ordered In0.8Ga0.2N (I-4, #82), +2.4% biaxial strain in the (001) plane | PET-OMat-S+D3(BJ) (machine-learned potential) | volume per atom 15.1 Å³ per atom
BeCdHg4Zn2Te8 (Cm) | DFT (PBEsol) | volume per atom 31.1 Å³ per atom
Cd2 S2 Se1 Te1 Zn2 (Amm2, #38) | DFT (PBEsol) | volume per atom 24.8 Å³ per atom
calcium scandium oxide (Fd-3m, #227) | CAM-B3LYP | volume per atom 13.3 Å³ per atom; vs expt.: CaSc2O4 (Pnma): volume = 12.20 Å³/atom (diffraction)
Cd2Sn2SeS3 (I4/mmm) | DFT (PBEsol) | volume per atom 22.3 Å³ per atom
Mg1 Pb3 Se2 Te2 (Cmm2, #35) | DFT (PBEsol) | volume per atom 30.2 Å³ per atom
Ag3 Au1 Hg2 O8 (P-1, #2) | r2SCAN meta-GGA | volume per atom 13.0 Å³ per atom
Co6 Mo1 Ta1 (P-6m2, #187) | r2SCAN meta-GGA | volume per atom 11.4 Å³ per atom
Cs2Rb2HgSb2 (R-3m) | HSE06 hybrid DFT | volume per atom 53.6 Å³ per atom
MgZnSi2P4O16 (C2/m) | r2SCAN meta-GGA | volume per atom 10.0 Å³ per atom
Al1 W3 (P4/mmm, #123) | DFT (PBEsol) | volume per atom 15.4 Å³ per atom
manganese monogermanide (P213, #198), +3% uniaxial strain along [001] | DFT (PBEsol) | volume per atom 13.0 Å³ per atom